NbW3Se3S5 (Pm) by LDA → calculated bandgap energy 0.00 eV
Zn4S2SeTe (Pm) by r²SCAN → calculated bandgap energy 1.19 eV
In4AlAs2Sb3 (Cm), (010) surface, 4.5 Å film by HSE → calculated bandgap energy 1.95 eV
SiSn (P63mc), (10-10) surface, 3.7 Å film, hydrogen-capped by GGA-PBE → calculated bandgap energy 1.47 eV
CdSb (Pbca, no. 61) by r²SCAN → calculated bandgap energy 0.38 eV [measured: band gap 0.5 eV]
S5Ta2 (Pmmn, no. 59), (010) facet, d_slab = 22.5 Å by WC → calculated bandgap energy 0.00 eV
rock-salt CaO (Fm-3m), (110) surface, 13.3 Å film by HSE06@PBE → calculated bandgap energy 3.65 eV [measured: bulk CaO (Fm-3m): band gap 7.03 eV]
wolframite-type O4ScTa, (001) facet, d_slab = 7.6 Å by HSE03 → calculated bandgap energy 4.24 eV
InO3Sc (C2/m, no. 12) by GGA-PBEsol → calculated bandgap energy 2.76 eV
CaCdF4 (C2/m, no. 12), (100) facet, d_slab = 6.2 Å by GGA-PBEsol → calculated bandgap energy 4.40 eV
zinc-blende AlP, (110) facet, d_slab = 9.7 Å by HSE → calculated bandgap energy 1.72 eV [measured: bulk AlP (F-43m): band gap 2.45 eV (300 K, indirect absorption edge)]
YMnAl, (100) film, about 10 Å thick (on the ordered crystal's own axes) by GGA-PBEsol → calculated bandgap energy 0.00 eV
Co4Fe (Immm, no. 71) by GGA-PBE → calculated bandgap energy 0.00 eV
Co (Fm-3m), (001) surface, 14.1 Å film by GGA-PBE → calculated bandgap energy 0.00 eV [measured: bulk Co (A1, Fm-3m): band gap 0 eV (metallic, no gap)]
O3Y2 (R-3c, no. 167), (0001) facet, d_slab = 10.0 Å by HSE06@PBE → calculated bandgap energy 3.80 eV [measured: bulk O3Y2 (cubic, Ia-3): band gap 5.6 eV]
MgSbS3, sheet by revPBE+D3(BJ) → calculated bandgap energy 1.47 eV
rock-salt InN (Fm-3m, no. 225), (110) facet, d_slab = 8.2 Å by revPBE+D3(BJ) → calculated bandgap energy 0.00 eV [measured: bulk InN (phase not stated): band gap 0.7 eV (typical value)]
SnBiSbTe4 (R3m) by r2SCAN+rVV10 → calculated bandgap energy 0.40 eV
ferroelectric LiTaO3 (R3c) by GGA-PBE → calculated bandgap energy 3.84 eV [measured: band gap 4.7 eV]
ordered Sc0.8Al0.2N (Immm, no. 71) by r²SCAN → calculated bandgap energy 0.62 eV
GeSSeSn (Pmc21, no. 26), nanosheet, 2-layer stack by HSE06@PBE → calculated bandgap energy 1.34 eV
HgK2O2 (I4/mmm, no. 139), (100) facet, d_slab = 7.8 Å by MS2 → calculated bandgap energy 1.58 eV
Si2GeSn (R3m), (11-20) surface, 6.1 Å film, hydrogen-capped by GGA-PBE → calculated bandgap energy 1.50 eV
ReCoSi2 (P21), (001) surface, 14.0 Å film by GGA-PBEsol → calculated bandgap energy 0.00 eV
tetragonal InTe, (100) facet, d_slab = 12.9 Å by HSEsol → calculated bandgap energy 0.71 eV [measured: bulk InTe (I4/mcm): band gap 0.22 eV (polycrystal, optical absorption)]
Li2Te, slab cut parallel to the (111) plane, ≈11 Å thick, Li → In substitution at the outermost Li sites by PW91+U → calculated bandgap energy 1.67 eV
ordered Cs0.25Na0.75 (P4/mmm, no. 123) by SCAN → calculated bandgap energy 0.00 eV
Ge4Se2SnTe3 (Cm, no. 8), (010) facet, d_slab = 4.1 Å by HSE06@PBE → calculated bandgap energy 1.03 eV
Al2GaInN5Sc (Cm, no. 8) by AM05 → calculated bandgap energy 2.14 eV
GeSSe3Sn (Cm, no. 8), nanosheet, 2-layer stack by PBE+D3(BJ) → calculated bandgap energy 0.31 eV
wurtzite OZn, (10-10) facet, d_slab = 5.6 Å by HSE06@PBE → calculated bandgap energy 3.00 eV [measured: bulk OZn (wurtzite, P63mc): band gap 3.2 eV]
ordered Ga0.5Al0.5Te (P3m1, no. 156), nanosheet, 3-layer stack by LDA → calculated bandgap energy 0.82 eV